First-principles data

[r²SCAN+rVV10] Sr6PbZr(BO3)6 (R-3): G-modulus = 37 GPa, elastic modulus (E) = 93 GPa
[r2SCAN meta-GGA] Zn3Ga7Ge3N13 (P63): G-modulus = 106 GPa, elastic modulus (E) = 268 GPa
[r2SCAN meta-GGA] Li2Pt2Ti2O9 (P-3c1): G-modulus = 49 GPa
[r2SCAN meta-GGA] Mg5IrPt5Zn (Imm2): G-modulus = 56 GPa, elastic modulus (E) = 150 GPa
[r2SCAN meta-GGA] Ru2Ir2Si3P (P21/c): G-modulus = 122 GPa, elastic modulus (E) = 314 GPa
[r2SCAN meta-GGA] TaCuGa2 (P4/mmm): G-modulus = 85 GPa, elastic modulus (E) = 217 GPa
[r²SCAN+rVV10] LiNiSb (F-43m): G-modulus = 35 GPa, elastic modulus (E) = 91 GPa
[r²SCAN+U] VSiO(PO4)2 (P-1): G-modulus = 25 GPa, elastic modulus (E) = 57 GPa
[r2SCAN meta-GGA] Ti16N15 (P4/mmm): G-modulus = 184 GPa, elastic modulus (E) = 452 GPa
[r2SCAN meta-GGA] CaAlCrO4 (P-1): G-modulus = 89 GPa, elastic modulus (E) = 225 GPa
[r²SCAN+rVV10] Nb3F7 (Cmce): G-modulus = 23 GPa, elastic modulus (E) = 59 GPa
[r2SCAN meta-GGA] Sr2ZnTeO6 (P21/c): G-modulus = 54 GPa, elastic modulus (E) = 143 GPa
[r²SCAN+U] Bi2Fe4O9 (Pbam): G-modulus = 45 GPa, elastic modulus (E) = 116 GPa
[r²SCAN+rVV10] Bi2Te3 (P-3m1): G-modulus = 15 GPa, elastic modulus (E) = 37 GPa [measured: Bi2Te3 (R-3m): shear modulus = 18 GPa (polycrystal, 300 K, resonant ultrasound), Young's modulus = 32 GPa]
[r2SCAN meta-GGA] Mo3Ga2N2 (P-6m2): G-modulus = 114 GPa, elastic modulus (E) = 293 GPa
[r2SCAN meta-GGA] Sc5Ta2C6Br (R-3m): G-modulus = 116 GPa, elastic modulus (E) = 282 GPa
[r2SCAN meta-GGA] Ni16CuGa15 (Fm-3m): G-modulus = 49 GPa, elastic modulus (E) = 134 GPa
[DFT (PBEsol)] HfN (P63/mmc): G-modulus = 188 GPa, elastic modulus (E) = 462 GPa [measured: HfN (Fm-3m): shear modulus = 141 GPa (isotropic average); HfN (rock salt, Fm-3m): Young's modulus = 498 GPa (orientation average from single-crystal elastic constants)]
[r2SCAN meta-GGA] Re3Al2Si4 (Fmmm): G-modulus = 141 GPa, elastic modulus (E) = 352 GPa
[r2SCAN meta-GGA] Hf2OsSi2 (C2/m): G-modulus = 107 GPa, elastic modulus (E) = 270 GPa
[r2SCAN meta-GGA] Pt2Al3 (P-3m1): G-modulus = 86 GPa, elastic modulus (E) = 220 GPa
[r2SCAN meta-GGA] ScZrNi6 (P-6m2): G-modulus = 69 GPa, elastic modulus (E) = 183 GPa
[r2SCAN meta-GGA] LiY4AlSi2 (I4/mcm): G-modulus = 37 GPa, elastic modulus (E) = 93 GPa
[r²SCAN+rVV10] Bi2CoIrSe2 (P212121): G-modulus = 70 GPa, elastic modulus (E) = 174 GPa
[r2SCAN meta-GGA] CuAl2PN4 (Pmn21): G-modulus = 119 GPa, elastic modulus (E) = 302 GPa
[r2SCAN meta-GGA] Cs2InCr2HfSe8 (C2/m): G-modulus = 13 GPa, elastic modulus (E) = 33 GPa
[r²SCAN+rVV10] RbLaSe2 (R-3m): G-modulus = 21 GPa, elastic modulus (E) = 54 GPa
[r²SCAN+rVV10] Ru2ZnSn (P4/mmm): G-modulus = 94 GPa, elastic modulus (E) = 245 GPa
[DFT (PBEsol)] Li2CuAl (Pmmm): G-modulus = 32 GPa, elastic modulus (E) = 81 GPa
[r2SCAN meta-GGA] CaCoSi (Pnma): G-modulus = 49 GPa, elastic modulus (E) = 121 GPa
[r2SCAN meta-GGA] CaNb2O4 (Cmm2): G-modulus = 88 GPa, elastic modulus (E) = 224 GPa
[r²SCAN+U] PdTi16V7O40 (P-1): G-modulus = 80 GPa, elastic modulus (E) = 210 GPa